DFT results

Compound & Space group & Case & Theory & Remark & Result & experimental value \\
\hline
(11-20)-oriented rhombohedral AlCrF$_{6}$ surface & R-3 & 9.9 Å film & hybrid DFT (HSE06) & - & net spin moment 0.38 μB/atom & - \\
monazite LaPO$_{4}$ & - & neutral H interstitial, 24-atom cell & r2SCAN+rVV10 & - & M$_{tot}$ per cell 1 μB; largest atomic spin magnetic moment 0.086 μB & - \\
tetragonal Al$_{3}$Co & P4$_{2}$/mnm & - & EAM (force field) & - & Voigt–Reuss–Hill shear modulus 74.37 GPa; polycrystalline Young's modulus (Hill) 193.5 GPa; C$_{11}$ 261.4 GPa; C$_{12}$ 119.5 GPa; C$_{13}$ 118.8 GPa; C$_{33}$ 223.1 GPa & - \\
cubic PdSc$_{2}$ & Fd-3m & Pd-site Ag, 1 in 8 & DFT-PBEsol & doubtful: the moment doesn't fit the electron count, so bands are partly filled on this k-mesh & M$_{tot}$ per cell 0.757 μB; largest atomic spin magnetic moment 0.044 μB & - \\
trigonal Co$_{7}$Ge$_{3}$Si & P3m1 & Co-site Cu (next to 6 Co, 2 Ge and 3 Si), 1 in 21 & r2SCAN+rVV10 & doubtful: it includes the strain energy of another functional's geometry & substitution energy 0.21 eV & - \\
MgZnO2 & P-6m2 & - & DFT-PBEsol & - & average high-frequency dielectric constant 3.925; long-wavelength refractive index n$_{∞}$ averaged over polarisation directions 1.981 & - \\
TiZn6 & R-3m & (0001) surface, 13.8 Å film & hybrid DFT (HSE06) & doubtful: it includes the strain energy of another functional's geometry & specific surface energy 1.07 J m-2 & - \\
monoclinic MoW$_{4}$S$_{6}$Te$_{4}$ & Cm & sheet, 2 layers & r2SCAN+D3(BJ)-ATM & doubtful & ionization energy 4.38 eV & - \\
CaY3Zr2N6 & C2/m & (100) surface, 7.1 Å film & HSE12s & doubtful: it includes the strain energy of another functional's geometry & specific surface energy 1.43 J m-2 & - \\
monoclinic Al$_{10}$Ga$_{2}$As$_{7}$PSb$_{4}$ & Cm & - & DFT-PBEsol & - & formation energy per atom -0.26 eV/atom & - \\
LaAg2Sn2 & I4/mmm & (100) surface, 6.8 Å film & r2SCAN+SOC & - & E$_{vac}$ − E$_{F}$ 3.85 eV & - \\
LaFI$_{2}$ & - & La-site Bi in a sheet, 1 in 9 & optB88-vdW & - & substitution energy 5.62 eV & - \\
SrTl3 & Pm-3m & (111) surface, 16.9 Å film & optB88-vdW & doubtful: the cells may differ in a second way, such as a distortion that only some of them made, so their differences needn't come from the stated change & E$_{vac}$ − E$_{F}$ 3.44 eV & - \\
(11-20)-oriented trigonal SnCsSbBr$_{6}$ surface & P312 & 7.4 Å film & vdW-DF-cx & - & calculated electronic band gap 2.78 eV & - \\
(10-10)-oriented hexagonal HfK$_{2}$H$_{6}$ surface & P-62m & 16.3 Å film & DFT (r2SCAN) & - & ionization energy 4.05 eV & - \\
(110)-oriented L21 SnPd$_{2}$Y surface & - & 9.5 Å film & hybrid DFT (HSE06) & - & calculated electronic band gap 0.00 eV & bulk SnPd2Y (Fm-3m): band gap 0 eV (a metal, no gap) \\
monoclinic Zn$_{5}$STe$_{4}$ & Cm & Zn-site Sb (next to 4 Te), 1 in 25 & hybrid DFT (HSE06) & doubtful: it includes the strain energy of another functional's geometry & substitution energy 3.09 eV & - \\
(100)-oriented orthorhombic HgCdOSe surface & Pca2$_{1}$ & 6.7 Å film & HSE12s+SOC & - & calculated electronic band gap 1.42 eV & - \\
(100)-oriented β-Ni$_{4}$Mo surface & - & 11.3 Å film & DFT (r2SCAN) & - & E$_{vac}$ − E$_{F}$ 4.76 eV & - \\
(311)-oriented cubic Cu$_{3}$Si surface & Pm-3m & 9.7 Å film & DFT (r2SCAN) & doubtful & electronic density of states near the Fermi level (within about 0.2 eV) 0.315 states/eV per atom & - \\
hexagonal Cu$_{4}$Hf$_{3}$Si$_{2}$ & P-62m & neutral missing Si atom, 27-atom cell, from the pure elements & DFT (r2SCAN) & - & energy of formation 3.50 eV & - \\
monoclinic BaCF & C2/m & C-site N, 1 in 8 & hybrid DFT (HSE06) & - & substitution energy -0.62 eV & - \\
(10-10)-oriented hexagonal AlHf$_{6}$As$_{2}$ surface & P-62m & 18.8 Å film & DFT-PBEsol & - & electronic density of states near the Fermi level (within about 0.2 eV) 0.688 states/eV per atom & - \\
orthorhombic Zn$_{2}$AuPd$_{5}$Ca$_{8}$ & Fmm2 & - & DFT-PBEsol & - & atomic volume 23.6 A^3/atom & - \\